| formula | space group | case | expt. | functional | remark | result |
|---|---|---|---|---|---|---|
| zinc-blende BP | F-43m | -1.5% uniaxial strain along [110] | unstrained BP (zinc blende, F-43m): highest zone-centre phonon = 794 cm⁻¹ (300 K, Raman scattering) | GGA-PBEsol | without LO-TO splitting | highest zone-center phonon 826 cm-1 |
| HfMoCN | P3m1, No. 156 | - | - | GGA-PBEsol | - | lowest optical phonon at the zone centre (negative if imaginary) 143.3 cm⁻¹; resistivity from phonons at 300 K (in the basal plane) 27.45 μΩ cm; resistivity from phonons at 300 K (along c) 264.6 μΩ cm; electron-phonon coupling constant λ 0.426; electrons' mean free path at 300 K 4.573 nm |